Simulation summary

PBE0 gives AlBPSb (space group P3m1) (P = 3 GPa) a theoretical band gap E_g of 2.00 eV. DFT (r2SCAN) predicts that Ge2O (space group P-3m1) (remark: doubtful: it relaxed to a cell whose proportions differ from the given one's by over 8%) has a theoretical band gap E_g of 0.00 eV. DFT (r2SCAN) gives zirconium nickel tin half-Heusler a theoretical band gap E_g of 0.62 eV. Experiment gives ZrNiSn (F-43m) a band gap of 0.5 eV (half-Heusler, single crystal, angle-resolved photoemission spectroscopy). DFT (PBEsol) predicts that Na4I3Cl (space group Pm-3m) has a theoretical band gap E_g of 3.79 eV. DFT (PBE) gives LiGaAl (space group P63/mmc) a theoretical band gap E_g of 0.00 eV. HSEsol predicts that ScInSi2O7 (space group C2) has a theoretical band gap E_g of 5.36 eV. HSE06@PBE gives wurtzite MgSe (space group P63mc) (at 6 GPa) a theoretical band gap E_g of 4.00 eV. As measured, MgSe (zinc blende, F-43m) at ambient pressure has a band gap of 4.05 eV (300 K). DFT (PBEsol) predicts that AuCu3-type YIn3 (space group Pm-3m) (P = 8 GPa) has a theoretical band gap E_g of 0.00 eV. In experiments on YIn3 (Pm-3m) at ambient pressure, the band gap is 0 eV (a metal, no gap). RPBE predicts that ScGaN2 (space group R-3m) (-0.5% biaxial strain in the (0001) plane) has a theoretical band gap E_g of 1.50 eV. HSE06@PBE predicts that InAlP2 (space group P-4m2) has a theoretical band gap E_g of 2.14 eV. Measurements on Al0.5In0.5P (alloy, F-43m) find a smallest direct gap of 2.61 eV (film, 6e+17 carriers per cm³, p-type cladding layer in laser structure, photoreflectance). HSE06@PBE predicts that BN (boron nitride) (space group F-43m) (-2% (001) biaxial strain) has a theoretical band gap E_g of 5.63 eV. In experiments on unstrained BN (zincblende, F-43m), the band gap is 6.4 eV (300 K). GW (G0W0@PBE) predicts that wurtzite indium phosphide has a theoretical band gap E_g of 1.25 eV. Experiment gives InP (P63mc) a band gap of 1.42 eV (nanostructure, 300 K, photoluminescence). HSE06@PBE predicts that CaCd2As2 (space group P-3m1) has a theoretical band gap E_g of 1.00 eV. HSE06@PBE predicts that Ga3NP2 (space group Imm2) has a theoretical band gap E_g of 1.13 eV. HSE06@PBE predicts that zincblende cadmium telluride (space group F-43m) ((001)-plane biaxial strain: +2%, cell clamped out of plane) has a theoretical band gap E_g of 1.28 eV. In the lab, unstrained CdTe (F-43m) shows a band gap of 1.44 eV. HSEsol predicts that BeTe (space group F-43m) has a theoretical band gap E_g of 2.54 eV. Experimentally, BeTe (F-43m) has a band gap of 2.8 eV (zinc blende, 300 K, indirect, optical reflection). DFT (r2SCAN) predicts that D022 titanium trialuminide (space group I4/mmm) (P = 1.5 GPa) has a theoretical band gap E_g of 0.00 eV. Measurements on TiAl3 (phase not stated) at ambient pressure find a band gap of 0 eV (metallic, no gap). hybrid DFT (HSE06) gives rocksalt sodium bromide (space group Fm-3m) a theoretical band gap E_g of 5.30 eV. Measurements on NaBr (Fm-3m) find a band gap of 7.1 eV. revPBE predicts that Pb2SSe (space group P3m1) has a theoretical band gap E_g of 0.49 eV. Experiment gives PbS0.5Se0.5 (alloy, Fm-3m) a band gap of 0.33 eV (300 K). WC gives δ-Al3Ni2 (space group P-3m1) (+2% strain applied along the [0001] axis) a theoretical band gap E_g of 0.00 eV. DFT (LDA) gives body-centered cubic potassium (under uniaxial strain of +2% in the [110] direction, other dimensions fixed) a theoretical band gap E_g of 0.00 eV. In the lab, unstrained K (Im-3m) shows a band gap of 0 eV (a metal, no gap). HSEsol gives scheelite-type NaO4I a theoretical band gap E_g of 3.79 eV. DFT (LDA) gives ε-TiH2 (space group I4/mmm) (+2.25% shear strain between [001] and [110]) a theoretical band gap E_g of 0.00 eV. When unstrained TiH2 (phase not stated) is measured, the band gap is 0 eV (a metal, no gap). HSE06@PBE predicts that GeC (space group R-3m) (+2.4% uniaxial strain along [0001], other dimensions held) has a theoretical band gap E_g of 0.97 eV. hybrid DFT (HSE06) gives rocksalt lead telluride a theoretical band gap E_g of 1.15 eV. As measured, it has a band gap of 0.3 eV (298 K). DFT (PBEsol) gives zincblende cadmium sulfide (space group F-43m) (-1.5% (111) biaxial strain) a theoretical band gap E_g of 0.95 eV. Experimentally, unstrained CdS (sphalerite, F-43m) has a band gap of 2.42 eV (298 K). LDA (VWN) predicts that NiCu2Ag (space group P4/mmm) (on the lattice of NiCu2Zn) has a theoretical band gap E_g of 0.00 eV. DFT (LDA) gives ScCu (space group Pm-3m) (in the unit cell of ScAu) a theoretical band gap E_g of 0.00 eV. When unstrained ScCu (CsCl type, Pm-3m) is measured, the band gap is 0 eV (a metal, no gap). PBEsol+SOC predicts that half-Heusler ScNiSb (+2.25% (001) biaxial strain) (remark: doubtful: the gap is so narrow that the bands may be crossed or inverted) has a theoretical band gap E_g of 0.12 eV. In experiments on unstrained ScNiSb (F-43m), the band gap is 0.38 eV (Arrhenius fit of resistivity). hybrid DFT (HSE06) predicts that NaYSe2 (space group R-3m) (on the lattice of NaInSe2) has a theoretical band gap E_g of 2.40 eV. HSE06@PBE gives 2H-MoSSe (space group P63mc) (+1% biaxial strain in the (0001) plane) a theoretical band gap E_g of 1.20 eV. Experimentally, MoSSe (P3m1) has an optical gap of 1.68 eV (film, 1 layer, photoluminescence). HSE06@PBE gives matlockite-type SrFCl a theoretical band gap E_g of 7.34 eV.